DFT results

[Stillinger-Weber (force field)] ZnHg3S2Te2 in R3m: shear modulus (Hill average) = 18.30 GPa, Young's modulus (Hill average) = 49.40 GPa, elastic constant C11 = 78.18 GPa, elastic constant C12 = 42.37 GPa, elastic constant C13 = 41.26 GPa, elastic constant C33 = 88.08 GPa
[BEEF-vdW] N₃Sc₂Ti in Immm: formation energy = -1.81 eV per atom
[HSE12s] HfPtAu2 in P4/mmm: lowest optical phonon at the zone centre (negative if imaginary) = 18.85 cm⁻¹
[SG4] AuGe₂La in R3̄m: density of states within about 0.2 eV of the Fermi level = 0.251 states/eV per atom, mean Fermi velocity = 5.509 10⁵ m/s, resistivity times mean free path, ρλ (mean over directions) = 31.05 10⁻¹⁶ Ω m², resistivity times mean free path, ρλ (in the basal plane) = 28.45 10⁻¹⁶ Ω m², resistivity times mean free path, ρλ (along c) = 37.97 10⁻¹⁶ Ω m²
[PBEsol+D3] Cu₄Hg in I4/m, +2% uniaxial strain parallel to [110]: calculated band gap = 0.00 eV
[evGW0@r2SCAN] Ag₂As₂BaCa in C2/m: calculated band gap = 0.27 eV
[LDA] Hf₂HgTi in P4/mmm: volume = 19.1 Å³ per atom
[WC] BaMnO₆SrW in F4̄3m (remark: doubtful: it includes the strain energy of another functional's geometry): energy of mixing from Ba2MnWO6 and Sr2MnWO6 in the Fm-3m structure = 4.917 meV/atom
[LDA] sodium hydrogen selenide (NaHSe) in I4mm (remark: doubtful): hole mass (harmonic mean over directions) = 0.543 m_e
[PBEsol+D3(BJ)] AsB₂P in P4̄m2: volume = 12.3 Å³ per atom
[LDA] Ba₂O₆RhTa in Fm3̄m: Poisson's ratio (Hill average) = 0.274, longitudinal speed of sound in a polycrystal = 6.366 km/s, transverse speed of sound in a polycrystal = 3.554 km/s, elastic Debye temperature = 504.2 K
[HSE06] stannite Cu₂GeHgS₄ in I4̄2m, -2.25% uniaxial strain parallel to [110]: calculated smallest direct gap = 1.238 eV, energy relative to the unstrained cell = 2.880 meV/atom, uniaxial stress, positive in tension = -2.018 GPa; vs measured: unstrained Cu2GeHgS4 (high-temperature orthorhombic, Pmn21): band gap 1.6 eV
[HISS] AlV₄Zn₅ in P1: calculated band gap = 0.00 eV
[mTASK] Ag₃TaTe₄ in P4̄3m: hole mass (harmonic mean over directions) = 0.516 m_e
[HSE06] trigonal barium disilicide in P3̄m1, at 2 gigapascals: volume = 24.5 Å³ per atom; vs measured: BaSi2 (P-3m1) at ambient pressure: volume 25.20 Å³/atom (diffraction)
[MS0] BGaIn₂P₄ in Amm2: volume = 20.5 Å³ per atom
[HSE03] AuCCuSc₂ in P4/mmm, at 4 gigapascals (remark: without LO-TO splitting): highest zone-center phonon = 714 cm⁻¹
[r²SCAN] ScNbSi in P4/nmm: calculated band gap = 0.00 eV
[r²SCAN] AgCd₂InS₄ in I4̄2m: calculated smallest direct gap = 1.113 eV
[SCAN+rVV10] CsLiMgTe₂ in I4̄m2: hole mass (harmonic mean over directions) = 1.021 m_e
[SCAN] W3Co in Pm-3n, on the lattice of V3Co: density of states within about 0.2 eV of the Fermi level = 0.815 states/eV per atom, spin polarisation near the Fermi level = -25.46 %, largest spin moment on one atom = 1.026 μB
[r²SCAN] α-B in R-3m, +1.5% uniaxial strain along [11-20]: lowest optical phonon at the zone centre (negative if imaginary) = 486.0 cm⁻¹, mean lattice thermal conductivity at 300 K = 113.5 W/(m K), lattice thermal conductivity across the c axis at 300 K = 85.59 W/(m K), lattice thermal conductivity along the c axis at 300 K = 169.4 W/(m K), mean lattice thermal conductivity at 300 K with a single isotope of each element = 132.2 W/(m K); vs measured: unstrained B (phase not stated): thermal conductivity 28.6 W/(m K) (polycrystal, 293 K); unstrained B (β, R-3m): thermal conductivity 0.27 W/(cm K) (single crystal, 290 K, averaged over crystal directions), thermal conductivity 27.6 W/(m K) (300 K)
[HSE06] CaCu₂Pt₃ in P6/mmm: shear modulus (Hill average) = 68.13 GPa, Young's modulus (Hill average) = 176.7 GPa, elastic constant C11 = 251.3 GPa, elastic constant C12 = 102.1 GPa, elastic constant C13 = 83.65 GPa, elastic constant C33 = 263.3 GPa
[DD-r2SCANH] 2H-tungsten diselenide, +3% [112̄0]/[0001] shear strain: calculated band gap = 1.51 eV; vs measured: unstrained WSe2 (2H, P63/mmc): band gap 1.2 eV